According to r2SCAN meta-GGA, tetragonal ZnMg2N2 (I4/mmm, #139) has a unit-cell edge length a of 3.121 Å, a cell length c of 12.16 Å, a mass per unit volume of 3.983 g/cm³, a mean NN distance of 1.960 Å, a distance from nitrogen to the closest atom in its first coordination shell of 1.833 Å and a longest N bond length in the first coordination shell of 1.833 Å.

At the HSE06+D3(BJ) level, rhombohedral NiIrSr2 (R3m, #160) shows a density of states N(E) averaged over approximately EF ± 0.2 eV of 0.633 states/eV per atom and an avg. Fermi velocity vF of 4.187 10⁵ m/s.

According to HSE06+D3(BJ), monoclinic ZrHfS3Te (Cm, #8) (under biaxial strain of +0.75% in the (100) plane) has a volume per atom of 23.8 Å³ per atom.

According to GW (G0W0 from r2SCAN), rhombohedral InSe (R-3m, #166) has a calculated smallest direct gap of 1.371 eV. As measured, InSe (rhombohedral, R3m) has a smallest direct gap of 1.35 eV.

According to r2SCAN meta-GGA, CuAgB2S4 (I-4) has a GH of 44.62 GPa, an isotropic Young's modulus in the Voigt–Reuss–Hill (VRH) scheme of 117.9 GPa, a highest Γ-point phonon frequency of the simulation cell of 646.6 cm-1, a mixing enthalpy with respect to I-42d CuBS2 and I-42d AgBS2 of 33.86 meV atom⁻¹, an isotropic Poisson ratio (VRH) of 0.321 and a polycrystalline longitudinal elastic wave velocity vl of 6.196 km/s.

At the optB88-vdW level, cubic BiRh4Zr4Sb3 (P-43m, #215) shows an orientationally averaged effective hole mass (harmonic average) of 0.412 m₀ and a mixing enthalpy with respect to F-43m ZrRhSb and F-43m ZrRhBi of 1.854 meV atom⁻¹.

According to DFT (PBEsol), tetragonal In4AgAu (P4/mmm, #123) has a compression modulus of 62 GPa.

According to r2SCAN meta-GGA, hexagonal Cu3Pt (P6_3/mmc, #194) has a calculated band gap of 0.00 eV. Measurements on Cu3Pt (disordered fcc (A1), Fm-3m) find a band gap of 0 eV (metallic, no gap).

At the PBEsol+DMFT level, tetragonal Pt4Ti2HfP4 (I-42m, #121) shows a largest screened d-shell local moment in the paramagnetic phase of 0.000 μ_B and a highest instantaneous on-site magnetic moment of the d electrons of 1.541 μ_B.

At the rSCAN level, L10 PdMn shows a volume per atom of 14.8 Å³ per atom. Experimentally, PdMn (P4/mmm) has a volume of 14.84 Å³/atom (diffraction).

According to r2SCAN meta-GGA, tetragonal HfFe4Si3 (P4/mmm, #123) (remark: without LO-TO splitting) has an ω_max(Γ) of 453 cm-1.

According to MACE-MPA-0 (machine-learned potential), Y3LuGa3B (Cm) has a compression modulus of 61 GPa.

According to DFT (PBEsol), InAlO3 (Pmn21) (remark: without LO-TO splitting) has an ω_max(Γ) of 1048 cm-1.

According to DFT (PBEsol), monoclinic SnPd5 (C2/m, #12) (under biaxial strain of -3% in the (010) plane) has a calculated band gap of 0.00 eV.

According to r2SCAN meta-GGA, hexagonal InNi3 (P6_3/mmc, #194) (-2.4% uniaxial strain parallel to [1-100]) has a density of states N(E) averaged over approximately EF ± 0.2 eV of 0.856 states/eV per atom, a spin polarization near EF of -60.72 %, a largest on-site spin moment of 0.347 μ_B, a strain-induced change in total energy of 3.986 meV atom⁻¹ and an applied uniaxial stress (σ > 0 for tension) of -4.236 GPa.

According to r2SCAN meta-GGA, orthorhombic Ni2RuCa2 (Immm, #71) has an electrical resistivity at 300 K of 20.8 uOhm cm.

According to PET-MAD-S 1.6 (machine-learned potential), trigonal Al3GaAs3Sb (P3m1, #156) has a GH of 35.42 GPa, an isotropic Young's modulus in the Voigt–Reuss–Hill (VRH) scheme of 89.37 GPa, an elastic stiffness coefficient c11 of 111.6 GPa, an elastic stiffness coefficient c12 of 42.30 GPa, an elastic stiffness coefficient c13 of 29.16 GPa and an elastic stiffness coefficient c33 of 138.2 GPa.

At the HSE06 hybrid DFT level, α-cristobalite SiO2 (P4_12_12, #92) (+1% uniaxial strain parallel to [001]) shows a unit-cell edge length a of 5.072 Å, a cell length c of 7.154 Å, a mass per unit volume of 2.169 g/cm³, a mean NN distance of 1.609 Å, a distance from oxygen to the closest atom in its first coordination shell of 1.609 Å and a longest O bond length in the first coordination shell of 1.609 Å. Experiment gives unstrained SiO2 (cristobalite, P41212) a density of 2.26 g/cm³ (X-ray density, phase in fly ash sintered at 1200 C, X-ray diffraction). Experiment gives unstrained SiO2 (α cristobalite, P41212) a = 4.97, c = 6.92 Å.

According to HISS, hexagonal Mn3Ir3CrV (P-6m2, #187) (-2% uniaxial strain parallel to [11-20]) has a calculated band gap of 0.00 eV.

At the DFT (PBEsol) level, orthorhombic AlB3As2P2 (Fmm2, #42) shows an orientationally averaged effective hole mass (harmonic average) of 0.246 m₀, a highest Γ-point phonon frequency of the simulation cell of 700.6 cm-1, a mixing enthalpy with respect to P-4m2 B2AsP and P-4m2 Al2AsP of 171.2 meV atom⁻¹, a GH of 94.76 GPa, an isotropic Young's modulus in the Voigt–Reuss–Hill (VRH) scheme of 227.5 GPa and an isotropic Poisson ratio (VRH) of 0.200.

According to PBEsol+DMFT, cubic In2RhPd (Fm-3m, #225) (constrained to the PdNiIn2 lattice) has a largest screened d-shell local moment in the paramagnetic phase of 0.075 μ_B, a highest instantaneous on-site magnetic moment of the d electrons of 1.098 μ_B and a mass enhancement factor of 1.065.

At the HSE06+D3(BJ) level, NbSnS2Se2 (P-3m1) (+2.4% biaxial strain in the (0001) plane, other dimensions held) shows a density of states N(E) averaged over approximately EF ± 0.2 eV of 0.314 states/eV per atom, a strain-induced change in total energy of 13.98 meV atom⁻¹ and a mean in-plane stress σ∥ (positive = tensile) of 4.229 GPa.

According to DFT (PBEsol), monoclinic Ti4S5O (C2, #5) has an aggregate shear-wave velocity VS of 4.007 km/s and an elastic Debye temperature θD of 526.3 K.

At the r2SCAN meta-GGA level, tetragonal PtCa3O4 (I4/mmm, #139) (remark: doubtful) shows an orientationally averaged effective hole mass (harmonic average) of 1.889 m₀.